Simulation summary

Calculations on Pt<sub>4</sub>WHf (space group Pmmm) with HSE yield a calculated VBM–CBM gap of 0.00 eV.
Calculations on LiZnP (space group F-43m) with mBJ yield a calculated VBM–CBM gap of 2.03 eV. Experiment gives it a band gap of 2.12 eV (95 K).
Calculations on monoclinic scheelite BiVO<sub>4</sub> with M06-SX yield a calculated VBM–CBM gap of 3.94 eV.
Calculations on ordered MoGe<sub>0.5</sub>Si<sub>1.5</sub> (space group C2) with optB88-vdW yield a calculated VBM–CBM gap of 0.00 eV.